formula, space group, method, atomic volume [Å^3/atom], experiment
Ga₃V₂Ti₄, "C2/m, #12", r²SCAN, 16, -
Co₂Mg₃Sm₄, "P2/m, #10", r²SCAN, 25, -
Pa₂Li₃NaS₆, "C2/m, #12", r²SCAN, 21, -
Ga₄Rh₅Sr₂, "Fmmm, #69", r²SCAN, 19, -
Ir₂CaGe₂, "P4/nmm, #129", r²SCAN, 18, -
EuSbO2I, Cmcm, r²SCAN, 22, -
Al₃Cu₆Sr₂, "R3̄c, #167", r²SCAN, 18, -
K₂CO₃, "P2₁/c, #14", r²SCAN, 16, volume 15.71 Å³/atom (diffraction)